DFT results

| Crystal | Symmetry | System | Method | Remark | Result | experiment |
|---|---|---|---|---|---|---|
| zinc-blende boron monophosphide | F4̄3m | -3% biaxial strain in the (001) plane | GGA-PBEsol | without LO-TO splitting | highest optical phonon frequency at Γ 848 cm^-1 | unstrained BP (zinc blende, F-43m): highest zone-centre phonon 794 cm⁻¹ (300 K, Raman scattering) |
| tetracobalt nitride | Pm3̄m | +1.6% uniaxial strain along [111] | GGA-PBEsol | - | electronic density of states near the Fermi level (within about 0.2 eV) 1.348 states/eV per atom; spin polarisation of the electronic states near the Fermi level -78.73 %; largest local spin magnetic moment μ_spin 1.902 μB; energy relative to the unstrained structure 1.819 meV atom⁻¹; axial stress under uniaxial loading (tensile positive) 3.660 GPa | Co4N (Pm-3m): ordered moment 1.48 μB (film, for Co, 300 K, XMCD) |
| Ti₂Nb₄C₃ | P3̄m1 | - | PET-OMat-S (machine-learned potential) | - | elastic tensor component C44 33.48 GPa; ν (Hill average) 0.346; polycrystalline longitudinal sound velocity 6.261 km s⁻¹; aggregate shear-wave velocity VS 3.041 km s⁻¹; elastic-constant Debye temperature TD 422.4 K | - |
| Zr₂Sn₃O₁₀ | Cmmm | - | GGA-PBE | - | lowest Γ-point phonon frequency excluding acoustic modes (imaginary reported as negative) 66.07 cm^-1 | - |
| GeInSbTe4 | - | sheet, on the lattice of GeBiSbTe4 | HSE | - | computed lowest direct bandgap 1.170 eV | - |
| CrTiCN | Cm | at 3 GPa | GGA-PBEsol | - | maximum first-shell C–neighbour separation r_max 2.104 angstrom; volume strain εV -1.060 % | - |
| ScInN2 | R-3m | - | GGA-PBEsol | - | V/N 12.0 A^3/atom | - |
| W2O3S3 | Cmm2 | at 4 GPa | rev-vdW-DF2 | - | lattice parameter a 7.282 angstrom; length of lattice vector b 9.157 angstrom; unit-cell parameter c 4.730 angstrom; ρ 5.390 g/cc; avg. NN distance rNN 1.986 angstrom; min. O–1NN distance 1.731 angstrom | - |
| V₄FeS₈ | F4̄3m | - | GGA-PBEsol | - | V/N 16.3 A^3/atom | - |
| SiZrCrN₃ | P3m1 | - | AM05 | - | magnetization M 0.00 μ_B/atom | - |
| CrNbN₂ | P6̄m2 | spins alternating (10-10) planes | GGA-PBEsol | - | ρ 7.643 g/cc; avg. NN distance rNN 2.092 angstrom | - |
| Heusler YbAu₂In | - | +1.5% biaxial strain in the (111) plane | LDA (VWN) | - | electronic density of states near the Fermi level (within about 0.2 eV) 1.176 states/eV per atom; average Fermi velocity 3.346 10⁵ m/s | - |
| RuMoCN | P6̄m2 | - | r²SCAN | - | electronic density of states near the Fermi level (within about 0.2 eV) 0.676 states/eV per atom | - |
| cubic aluminium nitride | F4̄3m | +1% biaxial strain in the (111) plane | MACE-MPA-0+D3(BJ) (machine-learned potential) | - | energy relative to the unstrained structure 3.174 meV atom⁻¹; average in-plane normal stress (+ tensile, − compressive) 4.760 GPa | - |
| rutile niobium(IV) oxide | - | at 6 GPa | LDA (VWN) | - | electronic density of states near the Fermi level (within about 0.2 eV) 0.482 states/eV per atom | - |
| ordered W₀.₅Mo₀.₅SeTe | P3m1 | +1.5% uniaxial strain along [11-20], other dimensions held | HSE | - | computed lowest direct bandgap 1.518 eV | - |
| zirconium(IV) molybdate | P3̄m1 | +1.5% biaxial strain in the (0001) plane | PBE+D3(BJ) | - | lattice parameter a 6.013 angstrom; ρ 3.955 g/cc; avg. NN distance rNN 1.794 angstrom; min. Zr–1NN distance 2.093 angstrom; maximum first-shell Zr–neighbour separation r_max 2.093 angstrom; strain perpendicular to the (0001) plane -5.444 % | unstrained ZrMo2O8 (monoclinic, C2/c): density 4.771 g/cm³ (powder, X-ray density, X-ray diffraction) |
| YGdO3 | P3m1 | - | MACE-MPA-0 (machine-learned potential) | - | formation energy from the elements -3.62 eV/atom | - |
| SrFeCO2 | P4/mmm | -3% uniaxial strain along [001] | GGA-PBEsol | - | magnetization M 0.33 μ_B/atom | - |
| Nb₃ZrO₈ | I4̄2m | -0.75% biaxial strain in the (110) plane | MACE-MPA-0 (machine-learned potential) | - | V/N 11.4 A^3/atom | - |
| PtNi₃SiGe₃ | Pm | -1% biaxial strain in the (001) plane | GGA-PBEsol | - | lattice parameter a 5.308 angstrom; length of lattice vector b 3.441 angstrom; unit-cell parameter c 5.885 angstrom; ρ 9.534 g/cc; avg. NN distance rNN 2.336 angstrom; min. Si–1NN distance 2.233 angstrom | - |
| tetragonal zirconium oxide | - | +2.4% uniaxial strain along [110] | GGA-PBEsol | - | lattice parameter a 3.620 angstrom; unit-cell parameter c 5.161 angstrom; ρ 6.054 g/cc; avg. NN distance rNN 2.084 angstrom; min. Zr–1NN distance 2.084 angstrom; maximum first-shell Zr–neighbour separation r_max 2.084 angstrom | unstrained ZrO2 (P42/nmc): a = 3.599, c = 5.159 Å (powder X-ray diffraction); unstrained ZrO2 (tetragonal, P42/nmc): density 6.1 g/cm³ |
| BiInGa₂O₆ | R3 | - | GGA-PBEsol | - | V/N 11.5 A^3/atom | - |
| zinc(II) selenide | - | - | GW (G0W0 from PBEsol) | - | computed Eg 2.06 eV | band gap 2.67 eV (300 K, direct) |